{"compound": "trigonal SnC", "space_group": "P3m1, No. 156", "system": "under biaxial strain of +1.6% in the (0001) plane", "method": "PBEsol", "remark": "without LO-TO splitting", "highest optical phonon frequency at Γ [1/cm]": 639}
{"compound": "H2Ba2SOI2", "space_group": "Cm", "method": "r²SCAN+rVV10", "remark": "without LO-TO splitting", "highest optical phonon frequency at Γ [1/cm]": 3524}
{"compound": "tetragonal ZrNbAs", "space_group": "I4/mmm, No. 139", "system": "under biaxial strain of -0.8% in the (001) plane", "method": "PET-OMAD-S (machine-learned potential)", "remark": "without LO-TO splitting", "highest optical phonon frequency at Γ [1/cm]": 262}
{"compound": "normal spinel MgAl2O4", "method": "r2SCAN", "remark": "without LO-TO splitting", "highest optical phonon frequency at Γ [1/cm]": 770, "measured": "highest zone-centre phonon 768 cm⁻¹ (cubic spinel, single crystal, confocal Raman)"}
{"compound": "monoclinic Ca2Zn2SeTe3", "space_group": "Cm, No. 8", "method": "r2SCAN", "remark": "without LO-TO splitting", "highest optical phonon frequency at Γ [1/cm]": 231}
{"compound": "FePtNi10", "space_group": "C2/m", "method": "r2SCAN", "remark": "without LO-TO splitting", "highest optical phonon frequency at Γ [1/cm]": 287}
{"compound": "tetragonal WZn2Ga", "space_group": "P4/mmm, No. 123", "method": "PBEsol", "remark": "without LO-TO splitting", "highest optical phonon frequency at Γ [1/cm]": 232}
{"compound": "trigonal Mg2Hg2SSe3", "space_group": "P3m1, No. 156", "system": "ε_biax = -3% in the (10-10) plane, all other strains zero", "method": "PBEsol", "remark": "without LO-TO splitting", "highest optical phonon frequency at Γ [1/cm]": 365}
{"compound": "orthorhombic Tl2PdCl3Br", "space_group": "Amm2, No. 38", "system": "uniaxial strain ε = -0.8% along [001]", "method": "r2SCAN", "remark": "without LO-TO splitting", "highest optical phonon frequency at Γ [1/cm]": 314}
{"compound": "trigonal NaRuF6", "space_group": "P312, No. 149", "method": "SevenNet-0 (machine-learned potential)", "remark": "without LO-TO splitting", "highest optical phonon frequency at Γ [1/cm]": 612}
{"compound": "trigonal Sn6SiC", "space_group": "P3m1, No. 156", "method": "HSE06", "remark": "without LO-TO splitting", "highest optical phonon frequency at Γ [1/cm]": 552}
{"compound": "tetragonal SrCd4", "space_group": "I4/mmm, No. 139", "method": "r2SCAN", "remark": "without LO-TO splitting", "highest optical phonon frequency at Γ [1/cm]": 146}